DFT results

formula & space group & system & method & remark & result & measured \\
\hline
AgHS & Pmc2$_1$, No. 26 & - & LDA & - & hole mass (harmonic mean over directions) 0.597 m_e & - \\
Fe$_2$Pd$_8$Pt & C2/m, No. 12 & - & r2SCAN & - & volume 14.6 Å³/atom & - \\
Ca$_2$MgGeN & P4/mmm, No. 123 & - & HSE06 & without LO-TO splitting & highest zone-center phonon 647 cm-1 & - \\
ZnSnP14 & Pnma & +3% uniaxial strain along [010], other dimensions held & r2SCAN & - & calculated band gap 1.31 eV & unstrained ZnSnP14 (Pnma): band gap 1.6 eV \\
RbPtO6I & P312 & on the lattice of KPtO6I & r2SCAN & - & bulk modulus 81 GPa & - \\
Sc$_3$PbO & Pm-3m, No. 221 & - & HSE06 & - & calculated band gap 0.00 eV & - \\
AlO & Imm2 & on the lattice of GaO & r2SCAN & - & hole mass (harmonic mean over directions) 1.377 m_e; shear modulus (Hill average) 49.92 GPa; Young's modulus (Hill average) 126.9 GPa; Poisson's ratio (Hill average) 0.271; longitudinal speed of sound in a polycrystal 8.278 km/s & - \\
Ti3Co4Ag & P3m1 & - & LDA & - & magnetic moment 0.57 μB/atom & - \\